Computed values

Crystal & Symmetry & System & Theory & Result & experiment \\
\hline
PbSnSe$_{2}$ & P4/nmm & (100)-oriented surface, t$_{film}$ = 4.3 Å & PBE0@PBE & theoretical E$_{gap}$ 2.5 eV & - \\
Ge$_{2}$BiSb$_{3}$Te$_{8}$ & Pm & 2D sheet, 1L nanosheet & HSE06@PBE & theoretical E$_{gap}$ 0.7 eV & - \\
Sb2SeTe2 & Cm & - & rev-vdW-DF2 & cell volume per atom 31 Å³/atom & Sb2SeTe2 (R-3m): volume = 30.32 Å³/atom (302 K, diffraction) \\
InAlSeTe & P3m1 & 2D sheet, thickness of 2 layers & PBE0@PBE & theoretical lowest direct bandgap 1.842 eV & - \\
1T-chromium ditelluride & - & - & r2SCAN+rVV10 & total magnetic moment per atom 0.9 Bohr magnetons per atom & saturation moment per atom = 0.5667 μB \\
ThCr2Si2-type LaCo$_{2}$P$_{2}$ & I4/mmm & (101)-oriented surface, t$_{film}$ = 7.1 Å & DFT (PBEsol) & DOS near E$_{F}$ (about ±0.2 eV) 0.611 states/eV per atom; largest on-site spin moment 0.000 μ_B & - \\
Si$_{2}$C (disilicon carbide) & Imm2 & neutral $\mathrm{V_{Si}}$ center (next to 2 C), in the silicon-rich limit, using a cell of 30 atoms & DFT (PBE) & defect formation enthalpy ΔH$_{f}$ 0.3 eV & - \\
hcp Ru & P63/mmc & (10-10) surface, 14.1 Å film & DFT (PBEsol) & DOS near E$_{F}$ (about ±0.2 eV) 1.272 states/eV per atom & - \\